Calculated properties

IrSb3 in Im-3 by vdW-DF-cx → longitudinal elastic wave velocity 4.55 km/s, vT 2.61 km/s, T_Debye 294 K [lab value: longitudinal speed of sound 4675 m/s (skutterudite, 298 K, ultrasonic), transverse speed of sound 2717 m/s (skutterudite, 298 K, ultrasonic), Debye temperature 303 K (skutterudite)]
Cr3Si in Pm-3n by HSEsol (remark: in its own antiferromagnetic order) → net magnetic moment μ 0.00 μ_B/atom
RuO2 in P42/mnm by optB86b-vdW (remark: the same as without the splitting, since it is a metal in optB86b-vdW) → highest Γ-point phonon frequency including LO-TO splitting 704 1/cm
β-brass (CuZn) in Pm-3m by rVV10 → E_f -0.08 eV/atom [lab value: formation enthalpy -24.1 kJ/mol (ordered)]
beta-BeI2 by BLYP (remark: it relaxed far from the starting structure) → E_f -0.65 eV/atom [lab value: BeI2 (phase not stated): formation enthalpy -192.46 kJ/mol]
Rb3Ta2AsS11 in Cc by r²SCANh → theoretical smallest direct gap 2.86 eV [lab value: optical gap 2.21 eV (powder, electronic absorption spectroscopy)]
Pb4FeSb6S14 in P21/c by PBE+D3 (remark: D3 may have made this false; in its own antiferromagnetic order) → net magnetic moment μ 0.00 μ_B/atom
phenakite-type Li2BeF4 by PBE+D3 → lattice parameter a 13.326 angstrom, length of lattice vector c 8.925 angstrom [lab value: a = 13.29, c = 8.91 Å (Be2SiO4 type, single crystal, hexagonal cell, single-crystal X-ray diffraction)]
green phase BaEr2CuO5 by r²SCANh → atomic volume 13.2 A^3/atom [lab value: volume 13.40 Å³/atom (diffraction)]
berthierite (FeSb2S4) by DFT-PBEsol → m_spin(Fe) 0.00 Bohr magnetons
Cu3Mg(OH)6Cl2 in P-3m1 by AM05 → theoretical E_gap 0.47 eV
CrS in C2/c by r²SCAN0 → m_spin(Cr) 3.47 Bohr magnetons [lab value: ordered moment 3.4 μB (monoclinic, for Cr, neutron diffraction)]